{"formula": "C10H6Br2N2O4", "sg": "P-1", "xc": "rVV10", "average volume per atom [Å³/atom]": 12}
{"formula": "ordered Hf0.5Zr0.5Fe2", "sg": "F-43m", "xc": "DFT-LDA", "remark": "doubtful", "average volume per atom [Å³/atom]": 13}
{"formula": "B19 RhMo", "case": "+1% isotropic strain within the (100) plane", "xc": "r2SCAN meta-GGA", "average volume per atom [Å³/atom]": 15}
{"formula": "Al3AuSc2", "sg": "P3m1", "xc": "PET-MAD-S 1.6 (machine-learned potential)", "average volume per atom [Å³/atom]": 19}
{"formula": "YSc2Hf3N6", "sg": "C2/m", "case": "+1% biaxial strain in the (010) plane", "xc": "DFT (PBEsol)", "average volume per atom [Å³/atom]": 12}
{"formula": "Ga2SrAsPO7", "sg": "R3", "xc": "DFT (PBEsol)", "average volume per atom [Å³/atom]": 16}
{"formula": "C16H11ISe", "sg": "P1", "xc": "r²SCAN+D3(BJ)", "average volume per atom [Å³/atom]": 12}
{"formula": "NbC", "sg": "P6_3/mmc", "xc": "MEAM (force field)", "average volume per atom [Å³/atom]": 12, "lab value": "NbC (Fm-3m): volume 11.16 Å³/atom (diffraction)"}